Simulation summary

With r²SCANh, we obtain for CaAlSiN3 [Cc] an E_f of -1.5 eV per atom. With PBE0, we obtain for D023 ZrAl3 an E_f of -0.6 eV per atom. As measured, ZrAl3 (I4/mmm) has a formation enthalpy of -206.4 kJ/mol, or -0.5348 eV/atom (D023 tetragonal (tI16), 298 K, solution calorimetry in liquid Al). Calculations on Nb2C [Pnma] with optB88-vdW yield an E_f of -0.5 eV per atom. As measured, Nb2C (phase not stated) has a formation enthalpy of -190 kJ/mol (298 K). With vdW-DF-cx, we obtain for CrF2 [P21/c] an E_f of -2.2 eV per atom. As measured, CrF2 (P21/c) has a formation enthalpy of -779.9 kJ/mol, or -2.694 eV/atom (298 K). With r²SCAN+D4, we obtain for montebrasite (LiAl(PO4)(OH)) an E_f of -2.6 eV per atom. With revPBE, we obtain for Ag5SbS4 [Cmc21] (remark: it relaxed far from the starting structure) an E_f of -0.1 eV per atom. Calculations on skutterudite LaRu4Sb12 with r²SCAN+rVV10 yield an E_f of -0.4 eV per atom. With B3LYP, we obtain for CeNi2Al3 [P6/mmm] an E_f of -0.7 eV per atom. Calculations on ω-WB2 with r²SCANh yield an E_f of -0.3 eV per atom. With MS2, we obtain for KSb5S8 [Pc] an E_f of -0.4 eV per atom. With r²SCAN+D4, we obtain for Cs5P5Se12 [P-4] an E_f of -0.7 eV per atom. Calculations on alpha-P4S3 [Pnma] with GGA-PBEsol yield an E_f of -0.1 eV per atom. In the lab, it shows a formation enthalpy of -37 kcal/mol (298 K). Calculations on YGa [Cmcm] with BLYP yield an E_f of -0.6 eV per atom. Experimentally, it has a formation enthalpy of -140 kJ/mol (powder, high-temperature direct synthesis calorimetry). With rev-vdW-DF2, we obtain for dwornikite (NiSO4·H2O) an E_f of -1.2 eV per atom. Calculations on A15 Zr3Au [Pm-3n] with BEEF-vdW yield an E_f of -0.3 eV per atom. Calculations on pseudowollastonite-type SrSiO3 with r²SCAN+D3 yield an E_f of -3.3 eV per atom. Measurements on SrSiO3 (C2/c) find a formation enthalpy of -1601 kJ/mol (298 K).